DFT results

According to HSE06, BeO (P42/mnm) (+1.5% uniaxial strain along [100]) has a calculated band gap of 9.1 eV. Experiment gives unstrained BeO (wurtzite, P63mc) a band gap of 10.6 eV.
According to HSE06, PbCsBr₃ (R3̄c, no. 167) has a calculated band gap of 2.7 eV.